Calculated properties

We ran rev-vdW-DF2 on LaHg2 [P6/mmm] and found that its volume is 26.0 Å³/atom. When it is measured, the volume is 25.83 Å³/atom (diffraction).